{"formula": "Hg2SeTe", "sg": "P3m1, No. 156", "case": "+3% uniaxial strain along [11-20]", "xc": "DFT-r2SCAN", "volume per atom [Å³ per atom]": 32.8}
{"formula": "KLaHf2O6", "sg": "I-42m, No. 121", "xc": "DFT-PBEsol", "volume per atom [Å³ per atom]": 13.4}
{"formula": "AlB2-type magnesium diboride", "sg": "P6/mmm, No. 191", "experimental value": "volume 9.68 Å³/atom (diffraction)", "xc": "PET-OMAD-S (machine-learned potential)", "volume per atom [Å³ per atom]": 9.5}
{"formula": "AuSe2NbO7", "sg": "Cmcm, No. 63", "xc": "LDA+U", "volume per atom [Å³ per atom]": 13.0}
{"formula": "Y2Sc4InN7", "sg": "R3m, No. 160", "case": "+2% biaxial strain in the (11-20) plane", "xc": "PET-MAD-S 1.6 (machine-learned potential)", "volume per atom [Å³ per atom]": 12.8}
{"formula": "Mo2SeTe3", "sg": "P-6m2, No. 187", "xc": "rev-vdW-DF2", "volume per atom [Å³ per atom]": 24.1}
{"formula": "KLaSn2O6", "sg": "P4/mmm", "case": "+1.6% biaxial strain in the (001) plane", "xc": "DFT-PBEsol", "volume per atom [Å³ per atom]": 13.7}
{"formula": "Sn2SiGe3", "sg": "P3m1", "xc": "DFT-r2SCAN", "volume per atom [Å³ per atom]": 26.3}
{"formula": "CePtSi2", "sg": "Cmcm, No. 63", "case": "+1% biaxial strain in the (100) plane", "experimental value": "unstrained CePtSi2 (Cmcm): volume 18.99 Å³/atom (diffraction)", "xc": "CHGNet 0.3.0 (machine-learned potential)", "volume per atom [Å³ per atom]": 18.8}
{"formula": "NbTi3O8", "sg": "C2/m, No. 12", "case": "-2.4% biaxial strain in the (001) plane", "xc": "DFT-PBEsol", "volume per atom [Å³ per atom]": 10.5}
{"formula": "GaInN2", "sg": "P3m1, No. 156", "xc": "PET-MAD-S 1.6 (machine-learned potential)", "volume per atom [Å³ per atom]": 13.4}
{"formula": "GeSi2O6", "sg": "C222, No. 21", "case": "-1% uniaxial strain along [001]", "xc": "rigid-ion Morse (force field)", "volume per atom [Å³ per atom]": 14.9}